Computed values

formula	symmetry	system	experimental value	functional	result
AlBN2	P-4m2, #115	+1.5% (001) biaxial strain	-	PBEsol on HSE06 bands + spin-orbit coupling	electron mobility at 300 K (mean over directions) 597.7 cm²/(V s); electron mobility at 300 K (in the strained plane, on average) 698.6 cm²/(V s); electron mobility at 300 K (normal to the strained plane) 396.0 cm²/(V s); hole mobility at 300 K (mean over directions) 81.08 cm²/(V s); hole mobility at 300 K (in the strained plane, on average) 91.30 cm²/(V s); hole mobility at 300 K (normal to the strained plane) 60.64 cm²/(V s)
hexagonal tungsten mononitride	P-6m2, #187	-	-	PBEsol	elastic constant C13 283.9 GPa; elastic constant C33 746.1 GPa; elastic constant C44 127.8 GPa; Poisson's ratio (Hill average) 0.306; longitudinal speed of sound in a polycrystal 6.312 km/s; transverse speed of sound in a polycrystal 3.335 km/s
alpha-Ta2C	P-3m1	-2.4% biaxial strain in the (0001) plane	unstrained Ta2C (P-3m1): density 14.9 g/cm³ (X-ray density); unstrained Ta2C (hcp, P-3m1): a = 3.105, c = 4.944 Å	PBEsol	lattice constant a 3.021 Å; lattice constant c 4.992 Å; density 15.74 g/cm³; mean distance to the nearest neighbour 2.157 Å; shortest distance from C to its first shell of neighbours 2.157 Å; longest distance from C to its first shell of neighbours 2.157 Å
NbMo	Pm-3m	-	-	LDA	volume 16.0 Å³/atom
CaSe	P63/mmc	-	-	LDA	hole mass (harmonic mean over directions) 0.390 m_e
rock salt cesium chloride	-	-	CsCl (Pm-3m): band gap 8.2 eV	HSE06	calculated smallest direct gap 6.277 eV
NiAgCu2	I4/mmm, #139	-	-	r2SCAN	resistivity times mean free path, ρλ (in the basal plane) 10.32 10⁻¹⁶ Ω m²; resistivity times mean free path, ρλ (along c) 7.983 10⁻¹⁶ Ω m²; Poisson's ratio (Hill average) 0.361; longitudinal speed of sound in a polycrystal 4.781 km/s; transverse speed of sound in a polycrystal 2.230 km/s; elastic Debye temperature 321.4 K
WTa2Pt	P4/mmm, #123	-	-	PBEsol	density 18.73 g/cm³; mean distance to the nearest neighbour 2.778 Å; lattice constant a 4.406 Å; lattice constant c 3.383 Å; mean distance from the Ta site to its 12 nearest neighbours 2.890 Å
Y4As3P	Pm-3m, #221	-	-	PET-OMAD-S (machine-learned potential)	transverse speed of sound in a polycrystal 3.016 km/s; elastic Debye temperature 349.0 K
iron diphosphide	Pnnm, #58	at the lattice parameters of RuP2	unstrained FeP2 (Pnnm): band gap 0.37 eV	PBE	calculated band gap 0.25 eV
WP	P-6m2	-	WP (Pnma): volume 14.39 Å³/atom (diffraction)	r2SCAN	volume 14.5 Å³/atom
MgB2SnO6	R-3	-	-	PBEsol	shear modulus (Hill average) 84.35 GPa; Young's modulus (Hill average) 212.4 GPa; elastic constant C11 331.0 GPa; elastic constant C12 104.2 GPa; elastic constant C13 79.88 GPa